Al2NOY6 (No. 225) by DFT-r2SCAN => volume 21.3 Å³ per atom
Ca2AlTiSi2O9F (P-1) by DFT-r2SCAN => volume 11.1 Å³ per atom
Cl3FHgTl2 (No. 71) by r²SCAN+rVV10 => volume 26.8 Å³ per atom
Ni12Pt3Al (P4/mmm) by DFT-r2SCAN => volume 11.7 Å³ per atom
AuBa6I3Se2 (No. 12) by r²SCAN+rVV10 => volume 40.0 Å³ per atom
CuGa7La2 (No. 99) by DFT-r2SCAN => volume 19.7 Å³ per atom
CuGaGe2La (No. 119) by DFT-r2SCAN => volume 19.5 Å³ per atom
KLiCd3O4 (Cm) by DFT-r2SCAN => volume 15.0 Å³ per atom
Ag2Cs2HfTe4 (No. 21) by r²SCAN+rVV10 => volume 36.1 Å³ per atom
ethanol (C2H6O) (No. 7) by r²SCAN+rVV10 => volume 7.6 Å³ per atom [experimental value: volume = 8.29 Å³/atom (87 K, diffraction)]
ScCrIr4Ga2 (P4/mmm) by DFT-r2SCAN => volume 14.4 Å³ per atom
CuLa2S5Ti (No. 36) by DFT-r2SCAN => volume 20.6 Å³ per atom
AsBa6Br3N2 (No. 12) by r²SCAN+rVV10 => volume 31.6 Å³ per atom
Ag2F6Rh (No. 14) by DFT-r2SCAN => volume 15.7 Å³ per atom
Ca2NiNb2O8 (C2/c) by r²SCAN+U => volume 12.1 Å³ per atom
Nb5PdTa4 (No. 123) by DFT-r2SCAN => volume 17.7 Å³ per atom